[DFT-PBEsol] Na2La2Ti3O10 (I4/mmm), +1.5% biaxial strain in the (001) plane: cell volume per atom = 12 Å³ per atom; vs experiment: unstrained Na2La2Ti3O10 (I4/mmm): volume 12.36 Å³/atom (diffraction)
[DFT-PBEsol] ScBi2FeO6 (R3), (0001) plane strained biaxially by +1% (remark: not the ground state): strain perpendicular to the (0001) plane = -0.808 %